Calculated properties

Measurements on AlRh (Pm-3m) find a density of 8.1 g/cm³ (X-ray) and a = 2.99 Å (CsCl type). B2 AlRh (Pm-3m, no. 221) was studied in GGA-PBE, where its ρ equals 7.967 g/cm3, its avg. NN distance rNN equals 2.600 Å, its a-axis length equals 3.003 Å and its ⟨d⟩ from the Al site to its 8 NNs equals 2.600 Å.

Within r²SCAN, AsBi4IO4 (C2/m, no. 12) (-1.5% uniaxial strain along [001]) is found to have a theoretical band gap of 0.57 eV.

In experiments on unstrained NaFeO2 (β, Pna21), the ordered moment is 4.2 μB (for Fe, 290 K). Within GGA-PBE, sodium ferrite (C2/m, no. 12) (+1% biaxial strain in the (100) plane) is found to have a maximum spin magnetic moment on a single atom of 3.822 μ_B, a strain energy of 1.202 meV per atom and a mean biaxial stress (tension positive) of 1.967 GPa.

BeSiN2 (P-6m2) was studied in rev-vdW-DF2, where its density of states within about 0.2 eV of the Fermi energy equals 0.102 states/eV per atom.

Within r²SCAN, Al2CoRu (P4/mmm, no. 123) (+2% uniaxial strain along [110]) is found to have a density of states within about 0.2 eV of the Fermi energy of 0.447 states/eV per atom and an avg. Fermi velocity vF of 5.180 10⁵ m/s.

Within GGA-PBEsol, AlAs2Ga5P4 (P3m1, no. 156) (-0.8% uniaxial strain along [11-20]) is found to have a volume per atom of 21.5 A^3/atom.

In experiments on unstrained CaO24P6Ti4 (NaSiCON type, R-3), a = 8.375, c = 22.061 Å. Within GGA-PBEsol, NASICON-type CaO24P6Ti4 (+0.75% uniaxial strain along [0001]) is found to have an a-axis length of 8.436 Å, a lattice parameter c of 22.09 Å, a ρ of 2.933 g/cm3, an avg. NN distance rNN of 1.603 Å, a distance from calcium to the closest atom in its first coordination shell of 2.422 Å and a distance from calcium to the furthest atom in its first coordination sphere of 2.422 Å.

Within HSE03, an atomically thin sheet of C2CoN2S2 is found to have an IP of 5.79 eV.

ordered Hf0.5Ti0.5B (Pmc21, no. 26) (-4.5% biaxial strain in the (001) plane) was studied in PET-OMat-S (machine-learned potential), where its volume per atom equals 11.0 A^3/atom.

Within GGA-PBEsol, ordered Na0.5Li0.5O2 (P2/m, no. 10) is found to have a volume per atom of 10.8 A^3/atom.

Within DFT-LDA, tin(II) fluoride (Fm-3m, no. 225) is found to have a static dielectric constant of 204.3.

Within DFT-LDA, Li2O6SbTa (R3, no. 146) is found to have a volume per atom of 10.2 A^3/atom.

Within PBE+D3(BJ), orthorhombic SiS2 (Ibam) is found to have a frequency of the lowest Γ-point optical mode (negative values denote imaginary frequencies) of 84.94 cm^-1, an average high-frequency dielectric constant of 4.287 and an orientationally averaged refractive index in the long-wavelength limit of 2.070.

disodium peroxide (Immm, no. 71) was studied in GW (G0W0 from PBE), where its theoretical direct gap Eg,dir equals 5.325 eV.

Within rev-vdW-DF2, beta-CoH2O2 (remark: doubtful: the average over energy may be far from the value at the Fermi level itself, and can even change the other way) is found to have a density of states within about 0.2 eV of the Fermi energy of 0.918 states/eV per atom.

GeHfO8Ta2 (Pmm2, no. 25) was studied in rVV10, where its enthalpy of formation equals -2.68 eV/atom.

Within GGA-PBEsol, Cd3Se2Te (Cmc21, no. 36) (-1% biaxial strain in the (010) plane) is found to have a strain energy of 1.766 meV per atom and a mean biaxial stress (tension positive) of -0.815 GPa.

CdHgTe2 (P4/mmm) (+1.5% uniaxial strain along [001]) was studied in GGA-PBE, where its density of states within about 0.2 eV of the Fermi energy equals 0.465 states/eV per atom.

Experiment gives InAs (F-43m) a Poisson's ratio of 0.3, a longitudinal speed of sound of 4.2 km/s and a transverse speed of sound of 2.35 km/s. Experiment gives InAs (sphalerite, F-43m) a Vickers hardness of 3.3 GPa and a Debye temperature of 249 K (0 K). Within r²SCAN, wurtzite InAs (P63mc) is found to have an elastic constant C44 of 23.02 GPa, a νH of 0.288, an empirically estimated Vickers hardness of 4.276 GPa, a speed of sound (longitudinal, polycrystalline) of 4.146 km/s, a speed of sound (shear waves, polycrystal) of 2.264 km/s and a Debye temperature derived from elastic moduli of 246.0 K.

Within r²SCAN, C4MoNbTi2 (P2/m, no. 10) is found to have a ρ of 6.601 g/cm3, an avg. NN distance rNN of 2.177 Å, an a-axis length of 5.348 Å, a cell parameter along the b axis of 3.086 Å, a lattice parameter c of 5.376 Å and a β angle of the conventional unit cell of 109.4 degrees.

F2HfN2Zr (P-4m2, no. 115) was studied in HSE06@PBE, where its theoretical band gap equals 5.10 eV.

Within HSE06@PBE, Al7As4P3 (C2, no. 5) is found to have a theoretical band gap of 2.17 eV.

Within PET-OMat-S (machine-learned potential), AlMgO5P (P21/c, no. 14) (+2.25% shear strain between [010] and [001]) (remark: without LO-TO splitting) is found to have a highest optical phonon frequency at Γ of 1140 cm^-1.

Within DFT-LDA, Cs2LiVS4 (Fddd) (+2.4% uniaxial strain along [010], other dimensions held) is found to have a directional harmonic mean hole mass ⟨1/mh*⟩⁻¹ of 1.938 m_e, a strain energy of 1.369 meV per atom and a uniaxial stress σ (positive in tension) of 0.646 GPa.

Within GGA-PBEsol, ordered Ge0.25Si0.75O2 (Immm, no. 71) (+1.5% biaxial strain in the (001) plane) is found to have a static dielectric constant of 12.4.

Within r²SCAN, B2Co2La (I4/mmm, no. 139) is found to have a density of states within about 0.2 eV of the Fermi energy of 0.413 states/eV per atom.

Within GGA-PBE, HfSiC2 (P63mc) is found to have a volume per atom of 13.4 A^3/atom.

Within DFT-LDA, ordered In0.5Al0.5N (R-3m, no. 166) is found to have a volume per atom of 10.3 A^3/atom.

In the lab, MnP (Pnma) shows an ordered moment of 1.3 μB (for Mn). manganese monophosphide (Pnma, no. 62) was studied in revPBE, where its density of states within about 0.4 eV of the Fermi energy equals 0.563 states/eV per atom, its near-EF spin polarization equals -41.76 % and its maximum spin magnetic moment on a single atom equals 1.533 μ_B.

AgLaNb2O7 (I-4m2) (at 5 GPa) was studied in GGA-PBE, where its theoretical direct gap Eg,dir equals 0.539 eV.

BiSbTe3 (R3m, no. 160) (at 3 GPa) was studied in optB86b-vdW (remark: doubtful: the gap is so narrow that the bands may be crossed or inverted), where its theoretical direct gap Eg,dir equals 0.050 eV.

B11 CuTi (at 6 GPa) was studied in PET-OMAD-S (machine-learned potential), where its frequency of the lowest Γ-point optical mode (negative values denote imaginary frequencies) equals 189.7 cm^-1.